1. EuCrC3 (Pmma): PBE+U lattice constant a 5.479 Å, lattice constant b 4.893 Å, lattice constant c 5.635 Å
2. Li8SrCaB4O12 (P2/m): GGA-PBE lattice constant a 8.383 Å, lattice constant b 3.551 Å, lattice constant c 9.244 Å, density 2.526 g/cm³, mean distance to the nearest neighbour 1.651 Å, β of the conventional cell 91.28 °
3. CoVS2Br2, isolated sheet: LDA lattice constant a 3.343 Å, lattice constant b 4.421 Å, mean distance to the nearest neighbour 2.303 Å, height between the outermost atoms 5.666 Å, shortest distance from V to its first shell of neighbours 2.338 Å, longest distance from V to its first shell of neighbours 2.475 Å
4. Ag2GaAlS4 (I-4), (001) plane strained biaxially by +1.6%: GGA-PBEsol lattice constant a 5.731 Å, lattice constant c 10.22 Å, density 4.361 g/cm³, mean distance to the nearest neighbour 2.335 Å, shortest distance from Ag to its first shell of neighbours 2.520 Å, longest distance from Ag to its first shell of neighbours 2.523 Å
5. CdFeF4 (I4/mcm): PBE+U lattice constant a 5.384 Å, lattice constant c 10.81 Å
6. hollandite-type KIr4O8 (I4/m), (001) plane strained biaxially by -2%: GGA-PBE lattice constant a 9.880 Å, lattice constant c 3.238 Å, density 9.834 g/cm³, mean distance to the nearest neighbour 2.061 Å, shortest distance from Ir to its first shell of neighbours 1.955 Å, longest distance from Ir to its first shell of neighbours 2.080 Å; vs lab value: unstrained KIr4O8 (I4/m): a = 10.049, c = 3.15 Å (110 K, diffraction)
7. W2MoSi6 (C222): GGA-PBEsol lattice constant a 4.573 Å, lattice constant b 7.930 Å, lattice constant c 6.590 Å, density 8.784 g/cm³, mean distance to the nearest neighbour 2.555 Å, shortest distance from W to its first shell of neighbours 2.570 Å
8. EuYPt (Pnma): PBE+U lattice constant a 7.925 Å, lattice constant b 4.780 Å, lattice constant c 8.812 Å
9. Ti2NbVN4 (C2/m), (100) plane strained biaxially by -0.8%: r²SCAN lattice constant a 10.09 Å, lattice constant b 2.982 Å, lattice constant c 5.166 Å, density 6.412 g/cm³, mean distance to the nearest neighbour 2.068 Å, shortest distance from Nb to its first shell of neighbours 2.140 Å
10. Zr4CP4 (I4/mmm): GGA-PBEsol lattice constant a 4.586 Å, lattice constant c 20.18 Å, density 3.920 g/cm³, mean distance to the nearest neighbour 2.438 Å
11. Ga3AlAs4 (Amm2), -3% uniaxial strain along [001]: GGA-PBE lattice constant a 4.117 Å, lattice constant b 8.227 Å, lattice constant c 11.16 Å, density 4.710 g/cm³, mean distance to the nearest neighbour 2.481 Å, shortest distance from Ga to its first shell of neighbours 2.487 Å
12. Cu2ZnSnS3Se (P1), uniaxial strain ε = +2.4% along [010]: r²SCAN lattice constant a 5.429 Å, lattice constant b 5.619 Å, lattice constant c 6.686 Å, density 4.874 g/cm³, mean distance to the nearest neighbour 2.341 Å, shortest distance from Zn to its first shell of neighbours 2.342 Å
13. Hf2RuNi (P4/mmm), (001) plane strained biaxially by +1%: GGA-PBEsol lattice constant a 3.201 Å, lattice constant c 6.311 Å, density 13.27 g/cm³, mean distance to the nearest neighbour 2.751 Å, shortest distance from Ru to its first shell of neighbours 2.774 Å, longest distance from Ru to its first shell of neighbours 2.774 Å
14. K4Na4SiGe3As8 (C2), (001) plane strained biaxially by -3.6%: GGA-PBE lattice constant a 9.089 Å, lattice constant b 12.46 Å, lattice constant c 9.873 Å, density 3.250 g/cm³, mean distance to the nearest neighbour 2.720 Å, shortest distance from As to its first shell of neighbours 2.392 Å
15. InNaO (P4/mmm), +2% biaxial strain in the (001) plane: GGA-PBEsol lattice constant a 3.414 Å, lattice constant c 4.429 Å, density 4.949 g/cm³, mean distance to the nearest neighbour 2.281 Å, shortest distance from Na to its first shell of neighbours 2.414 Å, longest distance from Na to its first shell of neighbours 2.414 Å
16. RuCo5 (Amm2), (100) plane strained biaxially by +3%: GGA-PBEsol lattice constant a 3.920 Å, lattice constant b 2.584 Å, lattice constant c 13.35 Å, density 9.721 g/cm³, mean distance to the nearest neighbour 2.452 Å, shortest distance from Co to its first shell of neighbours 2.440 Å